KTlZn2As2 (space group P-3m1) | r2SCAN-L | computed minimum direct band gap: 0.755 eV
Mo2Ta2S5Te3 (space group P3m1) | rVV10 | bulk modulus K: 50 GPa
W2Mo2SSe7 (space group P3m1), (0001) biaxial strain, ε∥ = +1.5%, ε⊥ = 0 | rev-vdW-DF2 | computed minimum direct band gap: 0.614 eV
LuWF6 (space group Fm-3m) | mBEEF | E_form: -2.90 eV atom⁻¹
AuCdSb (space group P2_13) | GGA-PBEsol | D(E) averaged from about 0.4 eV below to about 0.4 eV above EF: 0.416 states/eV per atom
Ca5Bi2O2 (space group P4/mmm), (001) in-plane biaxial strain of +3.6% | GGA-PBEsol | cell volume per atom: 24.9 Å3/atom
CdZr3O (space group Cmcm) | r2SCAN meta-GGA | bulk modulus K: 131 GPa
Ta3Ni (space group Pm-3n) | SevenNet-0 (machine-learned potential) | cell volume per atom: 16.5 Å3/atom
hexagonal ZrO (space group P-62m), at 15 GPa | GGA-PBEsol | cell volume per atom: 11.9 Å3/atom; vs measured: ZrO (Fm-3m) at ambient pressure: volume 12.33 Å³/atom (diffraction)
In6BSb7 (space group R3) | GGA-PBEsol (remark: without LO-TO splitting) | highest Γ-point phonon frequency: 482 1/cm
Na2CdGeO4 (space group I-4) | HSE06 hybrid DFT | computed bandgap energy: 3.81 eV
Li4MnTe4 (space group I-42m) | DFT-LDA | D(E) averaged from about 0.2 eV below to about 0.2 eV above EF: 0.411 states/eV per atom | spin polarization near the Fermi level: 99.45 % | largest single-site spin moment (m_max): 3.202 μ_B